HSE06 hybrid DFT gives PbCoMnF6 (R3) a computed minimum direct energy gap of 4.67 eV, a density of 5.20 g/cm³ and an E$_{hull}$ (compound itself excluded from the hull) of 51 meV per atom.

r2SCAN meta-GGA predicts that the (001) surface plane of tetragonal ordered Ba$_{0.5}$Sr$_{0.5}$PdBN (P4/nmm) has a surface energy per unit area of 0.29 J m⁻².

r2SCAN meta-GGA predicts that trigonal CuZr$_8$N$_8$S$_5$ (P3m1) has a computed E$_{gap}$ of 0.00 eV.

r²SCAN+rVV10 gives triclinic NH$_4$Mo$_3$S$_6$·NH$_3$ (P$\bar{1}$) an atomic volume of 13.6 A^3/atom.

Experiment gives USbSe (P4/nmm) an ordered moment of 1.5 μB (ZrSiS type, for U) and a saturation moment per atom of 0.56 μB (5 K, spontaneous moment from easy-axis magnetisation). r2SCAN meta-GGA predicts that tetragonal USbSe (P4/nmm) (remark: the magnetic order is undecided) has a maximum local magnetic moment of 2.60 μB, a net magnetization of 0.41 T, an abs(P(E$_F$)) of 62 % and a min(E$_{non}$-FM) − E$_{FM}$ of 3 meV per magnetic atom.

r2SCAN meta-GGA gives orthorhombic YMg$_2$ (Cmcm) (remark: the magnetic order is undecided) a maximum local magnetic moment of 0.28 μB, a net magnetization of 0.03 T, an abs(P(E$_F$)) of 7 % and a min(E$_{non}$-FM) − E$_{FM}$ of 1 meV per magnetic atom.

r2SCAN meta-GGA gives triclinic LiY$_9$W$_4$O$_{24}$ (P$\bar{1}$) an E$_{form}$ of -3.26 eV atom⁻¹.

r2SCAN meta-GGA predicts that orthorhombic ordered Sr$_{0.25}$Ca$_{0.75}$HfO$_3$ (Pmc2$_1$) has an atomic volume of 12.9 A^3/atom.

HSE06 hybrid DFT predicts that triclinic Pb$_2$HgCrO$_6$ (P$\bar{1}$) has a computed E$_{gap}$ of 2.76 eV.

vdW-DF-cx predicts that NiB36N36 (C2/m) has a total magnetic moment per atom of 0.00 μB/atom.

HSE06 hybrid DFT predicts that NaY2CuO4 (P-3m1) has a total magnetic moment per atom of 0.00 μB/atom.

r2SCAN meta-GGA predicts that orthorhombic K$_2$ZnGeO$_4$ (Pca2$_1$) has a K$_0$ of 62 GPa.